Calculated properties

PBE gives WNb [Cmmm] a density of states within about 0.2 eV of the Fermi energy of 0.653 states/eV per atom, a mean Fermi speed of 7.204 10⁵ m/s, a shear modulus (VRH average) of 79.00 GPa and an E_Hill of 213.6 GPa.

LDA gives Ge2Ti2Te5 [P-3m1] (-0.75% (11-20) biaxial strain) a density of states within about 0.2 eV of the Fermi energy of 0.735 states/eV per atom.

PBEsol gives Co2FeMn [P4mm] (+0.5% strain applied along the [100] axis) (remark: doubtful) a density of states within about 0.2 eV of the Fermi energy of 1.488 states/eV per atom, a mean Fermi speed of 2.591 10⁵ m/s, a spin polarization near the Fermi level of -16.60 %, a largest atomic spin magnetic moment of 1.582 μB, a strain energy Es of 0.284 meV/atom and a uniaxial tensile stress (negative in compression) of 1.474 GPa.

PBEsol gives PdCo3 [R-3m] (-3% (0001) biaxial strain) a density of states within about 0.2 eV of the Fermi energy of 1.051 states/eV per atom, a mean Fermi speed of 3.248 10⁵ m/s, a spin polarization near the Fermi level of -68.66 %, a largest atomic spin magnetic moment of 1.708 μB and an average in-plane stress (σxx + σyy)/2 (tensile > 0) of -17.31 GPa.

LAK gives Pb3Si [P3m1] a density of states within about 0.2 eV of the Fermi energy of 0.277 states/eV per atom.

PBEsol gives Ir4GeSi [R-3m] a density of states within about 0.2 eV of the Fermi energy of 0.872 states/eV per atom.

LAK predicts that Pd (palladium) has a density of states within about 0.2 eV of the Fermi energy of 2.183 states/eV per atom, a mean Fermi speed of 2.607 10⁵ m/s, a shear modulus (VRH average) of 25.42 GPa, an E_Hill of 71.62 GPa, an elastic stiffness constant C11 of 144.0 GPa and an elastic stiffness constant C12 of 124.5 GPa. Experiment gives it a shear modulus of 43.44 GPa (fcc (A1)), a Young's modulus of 121 GPa, a C11 of 234 GPa and a C12 of 176.04 GPa (single crystal, 300 K).

revTPSS gives rock-salt GeC [Fm-3m] a density of states within about 0.2 eV of the Fermi energy of 0.416 states/eV per atom and a mean Fermi speed of 7.011 10⁵ m/s.

PBE gives Zn2AgPt2Gd [Imm2] (-2.4% (001) biaxial strain) a density of states within about 0.2 eV of the Fermi energy of 0.442 states/eV per atom, a spin polarization near the Fermi level of -10.70 %, a largest atomic spin magnetic moment of 6.804 μB, a strain energy Es of 12.80 meV/atom and an average in-plane stress (σxx + σyy)/2 (tensile > 0) of -4.968 GPa.

r2SCAN predicts that Bi4Mn2MgCa [Pmm2] (external pressure of 6 GPa) has a density of states within about 0.2 eV of the Fermi energy of 0.336 states/eV per atom and a largest atomic spin magnetic moment of 3.996 μB.

LDA predicts that ScYTi2O6 [R32] (at 4.5 GPa) has a density of states within about 0.2 eV of the Fermi energy of 0.611 states/eV per atom, a spin polarization near the Fermi level of 27.31 % and a largest atomic spin magnetic moment of 0.402 μB.

PBEsol predicts that W4Ti [Fmmm] (+0.8% (001) biaxial strain) has a density of states within about 0.2 eV of the Fermi energy of 0.690 states/eV per atom, a strain energy Es of 2.908 meV/atom and an average in-plane stress (σxx + σyy)/2 (tensile > 0) of 3.758 GPa.

WC predicts that BiTe (bismuth monotelluride) [R-3m] (+1% (0001) biaxial strain) has a density of states within about 0.2 eV of the Fermi energy of 0.650 states/eV per atom.

LDA predicts that CaBi2Pb [P4/mmm] (+0.5% uniaxial strain along [100]) has a density of states within about 0.2 eV of the Fermi energy of 0.583 states/eV per atom, a mean Fermi speed of 6.842 10⁵ m/s, a strain energy Es of 0.003 meV/atom and a uniaxial tensile stress (negative in compression) of 0.075 GPa.

PBE+D3 predicts that GaBSb2 [R3m] (keeping the InBSb2 lattice) (remark: doubtful) has a density of states within about 0.2 eV of the Fermi energy of 0.075 states/eV per atom.

optB88-vdW gives Ni2PtCoSi4 [Pm] (-1% strain applied along the [001] axis) a density of states within about 0.2 eV of the Fermi energy of 0.279 states/eV per atom.

PBEsol predicts that CoNiSi [Amm2] (on the lattice of PtNiSi) has a density of states within about 0.2 eV of the Fermi energy of 0.969 states/eV per atom, a spin polarization near the Fermi level of -56.83 % and a largest atomic spin magnetic moment of 1.339 μB.

r2SCAN predicts that Pt5Ba [P6/mmm] (+1.5% (0001) biaxial strain) has a density of states within about 0.2 eV of the Fermi energy of 0.589 states/eV per atom and an average in-plane stress (σxx + σyy)/2 (tensile > 0) of 2.984 GPa.

r2SCAN predicts that RuHfSr2O6 [I4/m] has a density of states within about 0.2 eV of the Fermi energy of 0.286 states/eV per atom, a spin polarization near the Fermi level of -100 % and a largest atomic spin magnetic moment of 1.450 μB.

PBE predicts that GaNi3 [Pm-3m] has a density of states within about 0.2 eV of the Fermi energy of 0.917 states/eV per atom, a mean Fermi speed of 2.349 10⁵ m/s, a spin polarization near the Fermi level of -47.57 %, a shear modulus (VRH average) of 76.52 GPa, an E_Hill of 200.9 GPa and an elastic stiffness constant C11 of 236.2 GPa. As measured, it has a C11 of 191.1 GPa (rectangular parallelepiped resonance).

RPBE predicts that NbTaAsP [P3m1] (+3.6% [11-20]/[0001] shear strain) has a density of states within about 0.2 eV of the Fermi energy of 0.195 states/eV per atom.

PBE gives PtPb4 [P4/nbm] (-2.25% biaxial strain in the (100) plane, other dimensions held) a density of states within about 0.2 eV of the Fermi energy of 0.504 states/eV per atom, a strain energy Es of 9.918 meV/atom and an average in-plane stress (σxx + σyy)/2 (tensile > 0) of -2.645 GPa.

PBEsol gives RuO2 (ruthenia) [P42/mnm] (-2.4% (001) biaxial strain) a density of states within about 0.2 eV of the Fermi energy of 0.516 states/eV per atom and an average in-plane stress (σxx + σyy)/2 (tensile > 0) of -11.29 GPa.

PBE predicts that SnSi3CGe3 [Pmm2] has a density of states within about 0.2 eV of the Fermi energy of 0.189 states/eV per atom.

r2SCAN gives Tl4Pt [Im-3m] (external pressure of 1 GPa) a density of states within about 0.2 eV of the Fermi energy of 0.611 states/eV per atom.

r2SCAN gives Zr3LaSi4 [Pm] a density of states within about 0.2 eV of the Fermi energy of 0.427 states/eV per atom.

AM05 gives Ni3PdGe2Si2 [Pm] a density of states within about 0.2 eV of the Fermi energy of 0.300 states/eV per atom.

rSCAN predicts that Ru (elemental ruthenium) (+2.25% (10-10) biaxial strain) has a density of states within about 0.2 eV of the Fermi energy of 0.843 states/eV per atom, a mean Fermi speed of 6.363 10⁵ m/s, a strain energy Es of 27.23 meV/atom and an average in-plane stress (σxx + σyy)/2 (tensile > 0) of 14.19 GPa.

RPBE predicts that Pb3SiC2 [P3m1] (external pressure of 0.5 GPa) has a density of states within about 0.2 eV of the Fermi energy of 0.279 states/eV per atom.

PBEsol gives Li2NF [P-6m2] (external pressure of 10 GPa) a density of states within about 0.2 eV of the Fermi energy of 0.096 states/eV per atom.

r2SCAN+rVV10 gives C15 Mo2Zr (+0.8% (001) biaxial strain) a density of states within about 0.2 eV of the Fermi energy of 0.517 states/eV per atom.

PBE+D3(BJ) predicts that NbMoS2Se2 [P-6m2] has a density of states within about 0.2 eV of the Fermi energy of 0.471 states/eV per atom.